First-principles data

crystal & symmetry & case & functional & remark & result & observed \\
\hline
Ca$_{4}$Au$_{3}$Sb & I4/mmm & - & BEEF-vdW & - & DOS within ~0.2 eV of E$_{F}$ 0.496 states/eV per atom & - \\
KBe$_{2}$F$_{5}$ & C2 & -0.5% [001] uniaxial strain & PBEsol & - & calculated E$_{g}$^dir 7.313 eV & - \\
Pt$_{2}$CuAgGa$_{4}$ & Pm & - & r2SCAN & - & E$_{f}$ -0.35 eV/atom & - \\
Mg$_{3}$CdZn$_{3}$O$_{7}$ & R3m & -1.2% biaxial strain parallel to (0001) & PBEsol & - & electron band mass 0.22 m₀ & - \\
Sn$_{2}$GeS$_{3}$ & C2/c & - & SevenNet-0 (machine-learned potential) & - & mean atomic volume 24.7 Å^3/atom & - \\
C6H5IN2 & P-1 & - & rVV10 & - & bulk modulus 9 GPa & - \\
TiNb$_{2}$Ru$_{4}$Al & R-3m & -1% biaxial strain parallel to (0001) & SevenNet-0 (machine-learned potential) & - & strain energy E$_{s}$ 1.851 meV/atom; mean in-plane stress σ$_{∥}$ (positive = tensile) -1.963 GPa & - \\
VPdN2 & I-42d & on the lattice of MnPdN2 & PBEsol & - & DOS within ~0.2 eV of E$_{F}$ 0.643 states/eV per atom & - \\
aluminium monoselenide & P6$_{3}$mc & keeping the GaSe lattice & GW (G0W0 from r²SCAN) & - & calculated band gap E$_{g}$ 1.97 eV & - \\
LaTeSe2O & P4/nmm & +2.25% biaxial strain in the (001) plane & r2SCAN & - & DOS within ~0.2 eV of E$_{F}$ 0.173 states/eV per atom; mean in-plane stress σ$_{∥}$ (positive = tensile) 3.561 GPa & - \\
GeSSe & Ima2 & keeping the SiSSe lattice & r²SCAN+D3(BJ) & - & electron band mass 0.56 m₀ & - \\
ZrPt$_{3}$Se$_{5}$Te$_{3}$ & P3m1 & - & rev-vdW-DF2 & - & DOS within ~0.4 eV of E$_{F}$ 0.347 states/eV per atom & - \\
Ba$_{2}$FePbO$_{6}$ & Fm-3m & under an applied pressure of 12 GPa & PBEsol & not the ground state & total magnetic moment per atom 0.35 μB/atom & - \\
AuAlSe2 & R3m & - & PBEsol+D3(BJ) & - & mean atomic volume 23.9 Å^3/atom & - \\
HfTi$_{3}$Co$_{2}$Au$_{2}$ & Cm & under an applied pressure of 10 GPa & r2SCAN & - & DOS within ~0.4 eV of E$_{F}$ 0.746 states/eV per atom & - \\
wurtzite-stannite MgCu$_{2}$SiS$_{4}$ & - & -0.75% biaxial strain parallel to (100) & HSE06 & - & calculated E$_{g}$^dir 3.122 eV; strain energy E$_{s}$ 0.843 meV/atom; mean in-plane stress σ$_{∥}$ (positive = tensile) -0.932 GPa & unstrained MgCu2SiS4 (Pmn21): optical gap = 3.2 eV (at an unstated temperature, by diffuse reflectance) \\